As measured, undoped CdGeP2 (I-42d) has a band gap of 1.8 eV.
Q: What does HSE06 give for Pb substituting for Cd in chalcopyrite CdGeP2 (space group I-42d) (1 in 10)?
A: The calculated largest gap near EF is 0.791 eV and the calculated energy gap between occupied and unoccupied states is 0.791 eV.

Experimentally, MgTe (P63mc) has a band gap of 3.49 eV (β, wurtzite, direct).
Q: What does r²SCAN give for wurtzite MgTe?
A: The calculated largest gap near EF is 3.163 eV and the calculated energy gap between occupied and unoccupied states is 3.163 eV.

Q: What does HSE06 give for Ge at the In position (site 2 of 7) in rhombohedral In₇P₆As (space group R3m) (on 1 of 21 sublattice sites)?
A: The calculated largest gap near EF is 0.444 eV and the calculated energy gap between occupied and unoccupied states is 0.000 eV.

Experiment gives undoped CdSe0.2Te0.8 (alloy, F-43m) a band gap of 1.43 eV (photoluminescence).
Task: estimate the r²SCAN result for a neutral Cd self-interstitial in tetragonal ordered CdSe₀.₂Te₀.₈ (space group I4̄m2) (supercell of 30 atoms) (remark: doubtful).
Answer: calculated largest gap near EF 0.298 eV

Task: estimate the HSE06 result for N at the O position (next to 1 Mo) in natrochalcite-type NaH₃Co₂Mo₂O₁₀ (on 1 of 20 sublattice sites).
Answer: calculated largest gap near EF 2.128 eV, calculated energy gap between occupied and unoccupied states 2.128 eV, total spin moment ms of the cell 13 μB and maximum local spin moment 2.936 μB

In experiments on undoped SrBi2O6 (P-31m), the optical gap is 2.0 eV (diffuse reflectance).
Task: estimate the GGA-PBEsol result for neutral H at an interstitial site in trigonal SrBi₂O₆ (space group P3̄1m) (supercell of 27 atoms).
Answer: calculated largest gap near EF 1.189 eV and calculated energy gap between occupied and unoccupied states 0.000 eV

Task: estimate the HLE17 result for a neutral O interstitial in FrLiWO4 (space group I-4) (28-atom cell).
Answer: calculated largest gap near EF 3.397 eV and calculated energy gap between occupied and unoccupied states 1.667 eV

Q: What does HSE06 give for a neutral Se monovacancy (next to 1 Be) in monoclinic MgBeSe₂ (space group Cm) (supercell of 48 atoms)?
A: The calculated largest gap near EF is 2.509 eV and the calculated energy gap between occupied and unoccupied states is 2.509 eV.

Q: What does HSE06 give for a neutral Te vacancy in CuHg2GaTe4 (space group I-4) (32-atom cell)?
A: The calculated largest gap near EF is 0.877 eV and the calculated energy gap between occupied and unoccupied states is 0.877 eV.

Task: estimate the r²SCAN result for KH2CoPO5 (space group Pmn21) (remark: doubtful).
Answer: calculated largest gap near EF 1.519 eV and calculated energy gap between occupied and unoccupied states 1.519 eV

Task: estimate the HSE06 result for N at the O position (site 1 of 3) in monoclinic Ca₂HfPbO₆ (space group P2₁/c) (on 1 of 24 sublattice sites).
Answer: calculated largest gap near EF 2.462 eV, calculated energy gap between occupied and unoccupied states 2.462 eV, total spin moment ms of the cell 1 μB and maximum local spin moment 0.752 μB

Experiment gives undoped GaSe (layered bulk, P-6m2) a band gap of 2.1 eV (photoluminescence).
Q: What does HSE06+D3(BJ) give for Bi substituting for Ga (site 1 of 2) in GaSe (space group P-6m2) (1 in 16)?
A: The calculated largest gap near EF is 1.258 eV and the calculated energy gap between occupied and unoccupied states is 1.258 eV.

Q: What does HSE06 give for W2Mo2Se5Te3 (space group Pm)?
A: The calculated largest gap near EF is 1.248 eV and the calculated energy gap between occupied and unoccupied states is 1.248 eV.

Task: estimate the HSE06 result for a neutral O monovacancy (3-fold site) in monoclinic Rb₂Na₂ThO₄ (space group C2/m) (supercell of 27 atoms).
Answer: calculated largest gap near EF 2.276 eV and calculated energy gap between occupied and unoccupied states 0.555 eV

Experiment gives undoped TiO2 (phase not stated) a band gap of 3.0 eV (298 K).
Q: What does HSE06 give for Ge at the Ti position in ramsdellite-type TiO₂ (on 1 of 8 sublattice sites)?
A: The calculated largest gap near EF is 4.200 eV and the calculated energy gap between occupied and unoccupied states is 4.200 eV.

Task: estimate the r²SCAN result for a neutral Ga monovacancy in monoclinic RbGaP (space group C2/m) (supercell of 36 atoms).
Answer: calculated largest gap near EF 0.524 eV and calculated energy gap between occupied and unoccupied states 0.000 eV

Q: What does HSE06+SOC give for a neutral I monovacancy (5-fold site) in orthorhombic Li₂MgI₄ (space group Cmmm) (supercell of 42 atoms)?
A: The calculated largest gap near EF is 2.467 eV, the calculated energy gap between occupied and unoccupied states is 1.216 eV, the total spin moment ms of the cell is 0.998 μB, the maximum local spin moment is 0.087 μB and the magnitude of the largest atomic orbital magnetic moment is 0.001 μB.

Q: What does GGA-PBEsol give for Al substituting for Ga (site 1 of 2) in Mg3Ga2Si3N8 (space group P-4) (1 in 4)?
A: The calculated largest gap near EF is 2.830 eV and the calculated energy gap between occupied and unoccupied states is 2.830 eV.

Task: estimate the r2SCAN0 result for Ag substituting for Zn in LiNbO3-type ZnGeO3 (space group R3c) (1 in 14) (remark: doubtful).
Answer: calculated largest gap near EF 2.355 eV

Q: What does HSE06 give for BeZnTe2 (space group I-42d)?
A: The calculated largest gap near EF is 2.792 eV and the calculated energy gap between occupied and unoccupied states is 2.792 eV.

Task: estimate the HSE06 result for P at the Sb position in triclinic RbSbF₃Br (space group P1̄) (on 1 of 6 sublattice sites).
Answer: calculated largest gap near EF 4.710 eV and calculated energy gap between occupied and unoccupied states 4.710 eV

Q: What does optB88-vdW give for Rb substituting for Ba in Ba2MgTeO6 (space group Fm-3m) (1 in 8)?
A: The calculated largest gap near EF is 2.135 eV and the calculated energy gap between occupied and unoccupied states is 0.000 eV.

Task: estimate the TPSSh result for Zn at the In position (next to 4 As) in monoclinic In₅As₃S₃ (space group Pm) (on 1 of 15 sublattice sites).
Answer: calculated largest gap near EF 0.704 eV and calculated energy gap between occupied and unoccupied states 0.000 eV

Task: estimate the HSE06 result for a neutral P monovacancy (next to 3 Al and 1 Ga) in hexagonal GaAl₂P₃ (space group P6₃mc) (supercell of 36 atoms).
Answer: calculated largest gap near EF 1.183 eV, calculated energy gap between occupied and unoccupied states 0.000 eV, total spin moment ms of the cell 1 μB and maximum local spin moment 0.219 μB

Q: What does rev-vdW-DF2 give for a neutral Te vacancy in Hf3S2SeTe3 (space group P31m) (27-atom cell)?
A: The calculated largest gap near EF is 0.350 eV and the calculated energy gap between occupied and unoccupied states is 0.000 eV.

Task: estimate the HSE06 result for Rh at the Ir position in tetragonal Rb₃IrO₄ (space group I4/mmm) (on 1 of 4 sublattice sites) (remark: doubtful).
Answer: calculated largest gap near EF 1.103 eV

Q: What does HSE06 give for Sc at the Ti position in tetragonal Mg₂TiO₄ (space group P4₁22) (on 1 of 4 sublattice sites)?
A: The calculated largest gap near EF is 4.426 eV, the calculated energy gap between occupied and unoccupied states is 0.174 eV, the total spin moment ms of the cell is 1 μB and the maximum local spin moment is 0.309 μB.

Task: estimate the TASK result for Sn substituting for Pb (site 2 of 4) in Pb8STe7 (space group P-1) (1 in 16) (remark: doubtful: the cells may differ in a second way, such as a distortion that only some of them made, so their differences needn't come from the stated change).
Answer: calculated largest gap near EF 1.481 eV and calculated energy gap between occupied and unoccupied states 1.481 eV

In experiments on undoped ScNbO4 (monoclinic wolframite-type, P2/c), the band gap is 4.8 eV (powder, UV-vis diffuse reflectance).
Task: estimate the RS-DDH result for Ta at the Nb position in wolframite-type ScNbO₄ (on 1 of 4 sublattice sites).
Answer: calculated largest gap near EF 5.556 eV and calculated energy gap between occupied and unoccupied states 5.556 eV

Experiment gives undoped S (native sulfur, Fddd) a band gap of 2.6 eV (approximate).
Task: estimate the rVV10 result for Cd on a lattice site (site 1 of 2) in trigonal S (space group P3₂21) (doped with 3.7% cadmium).
Answer: calculated largest gap near EF 1.213 eV and calculated energy gap between occupied and unoccupied states 1.213 eV

Task: estimate the vdW-DF2 result for neutral Cu at an interstitial site in monoclinic SnGe₄O₉ (space group C2) (supercell of 28 atoms) (remark: doubtful: the moment doesn't fit the electron count, so bands are partly filled on this k-mesh).
Answer: calculated largest gap near EF 1.685 eV and calculated energy gap between occupied and unoccupied states 0.000 eV

Task: estimate the HSE06 result for AgIn2SbTe2 (space group Cm).
Answer: calculated largest gap near EF 0.437 eV and calculated energy gap between occupied and unoccupied states 0.437 eV